compound & symmetry & case & theory & remark & result & measured \\
\hline
Mg2CdHgTe4 & I-4 & -3% biaxial strain in the (001) plane & GLLB-SC & - & conduction-band effective mass 0.16 m0 & - \\
hexagonal La5Ga3 & #193 & - & PET-OMAD-S (machine-learned potential) & without LO-TO splitting & highest Γ-point phonon frequency 137 cm⁻¹ & - \\
rocksaline MgMoN2 & - & +1% uniaxial strain parallel to [11-20] & PBEsol & - & directionally averaged hole effective mass (harmonic mean) 0.406 m0; strain energy per atom 1.349 meV per atom; tension-positive uniaxial stress 4.909 GPa & - \\
orthorhombic ZrAl2N & #65 & - & r2SCAN & - & near-Fermi-level density of states (DOS, window half-width ≈ 0.2 eV) 0.470 states/eV per atom; polycrystalline shear modulus in the Voigt-Reuss-Hill approximation 72.49 GPa; Hill-averaged Young's modulus 187.4 GPa; Poisson's ratio from the Hill-averaged bulk and shear moduli 0.293; speed of sound (longitudinal, polycrystalline) 7.218 km/s; v_t (polycrystal) 3.907 km/s & - \\
alpha-MnSO4 & - & -1.2% isotropic strain within the (001) plane & r2SCAN & without LO-TO splitting & highest Γ-point phonon frequency 1241 cm⁻¹ & - \\
tetragonal Ta3Co2 & #139 & - & r2SCAN & - & near-Fermi-level density of states (DOS, window half-width ≈ 0.2 eV) 1.124 states/eV per atom & - \\
trigonal Mg5HgS4Se2 & #156 & -4.5% isotropic strain within the (11-20) plane & MGGAC & - & directionally averaged hole effective mass (harmonic mean) 0.675 m0; median photon energy of the optical transitions 7.645 eV & - \\
Al4Ge4Te3S & Pm & - & r2SCAN+D3(BJ) & - & conduction-band effective mass 0.25 m0 & - \\
tetragonal ordered AgIn0.5Ga0.5S2 & #121 & - & LAK & doubtful: it includes the strain energy of another functional's geometry & formation energy from the elements -0.71 eV atom⁻¹ & - \\
tetragonal AgInTe2 & #122 & - & r2SCAN & - & elastic tensor component C33 53.01 GPa; elastic tensor component C44 20.09 GPa; Poisson's ratio from the Hill-averaged bulk and shear moduli 0.346; speed of sound (longitudinal, polycrystalline) 3.230 km/s; v_t (polycrystal) 1.566 km/s; Debye temperature Θ_D from the average sound velocity 161.6 K & longitudinal speed of sound = 3.125 km/s (polycrystal, 295 K, ultrasonic pulse-echo), transverse speed of sound = 1.5 km/s (at room temperature, by ultrasonic pulse-echo, on a polycrystal), Debye temperature = 156 K (chalcopyrite, calorimetric, 0 K value, low-temperature specific heat) \\
monoclinic Sn2BiScSe2S3 & #8 & +3.6% isotropic strain within the (001) plane & HSE06 & - & average volume per atom 28.7 Å3/atom & - \\
monoclinic ordered In0.625Ga0.375Bi & #12 & - & LDA & - & near-Fermi-level density of states (DOS, window half-width ≈ 0.4 eV) 0.566 states/eV per atom & - \\